DFT results

Crystal & Symmetry & System & Functional & Theoretical energy gap [eV] & experiment \\
\hline
ZrNbO$_{4}$ & P-4m2 & +1.5% biaxial strain parallel to (001), zero out-of-plane strain & r2SCAN & 0.00 & - \\
ScInS3 & P3m1 & - & GW (G₀W₀@PBE) & 2.63 & - \\
ThPt$_{2}$Si$_{2}$ & P4/nmm & (001)-plane biaxial strain: -2% & PBEsol & 0.00 & - \\
SnGe$_{3}$Te$_{4}$ & C2/m & -1.2% uniaxial deformation along [100] & LDA (VWN) & 0.24 & - \\
Ga$_{3}$AlAs$_{4}$ & P3m1 & uniaxial ε_[0001] = +1.5%, ε$_{⊥}$ = 0 & LDA & 0.27 & Ga0.75Al0.25As (alloy, F-43m): band gap 1.81 eV (film, 300 K, direct, reflectivity) \\
Hf$_{3}$GeO$_{8}$ & P-43m & +2% biaxial strain parallel to (111), zero out-of-plane strain & PBE & 4.13 & - \\
GeMoAs$_{2}$F$_{4}$ & Amm2 & - & HSE06 & 1.52 & - \\
MoSi$_{7}$C$_{8}$ & R3m & under 2 GPa pressure & PBE & 0.00 & - \\
IrNi$_{3}$Si$_{4}$ & Cc & uniaxial ε_[001] = +1.6%, ε$_{⊥}$ = 0 & PBEsol & 0.00 & - \\
Nb$_{4}$C$_{2}$PS & P-6m2 & (0001)-plane biaxial strain: -2.4% & PBE & 0.00 & - \\
Ag$_{2}$TeO$_{3}$ & C2/m & - & PBE & 0.95 & - \\
SnPtS$_{4}$ & P2/m & - & PBE0 & 2.04 & - \\
high quartz (SiO$_{2}$) & - & - & HSE06@PBE & 7.36 & SiO2 (amorphous, fused silica): band gap 9.0 eV (298 K) \\
BaSrZr$_{2}$O$_{6}$ & Pmm2 & - & r2SCAN & 3.85 & - \\
TiSiO$_{4}$ & Cmmm & uniaxial ε_[100] = +2.4%, ε$_{⊥}$ = 0 & r2SCAN & 1.60 & - \\
CsCu$_{2}$Br$_{3}$ & Cmcm & at the lattice parameters of CsCu$_{2}$Cl$_{3}$ & PBE+rVV10L & 1.71 & unstrained CsCu2Br3 (Cmcm): optical gap 3.89 eV (powder, photoluminescence excitation peak at room temperature) \\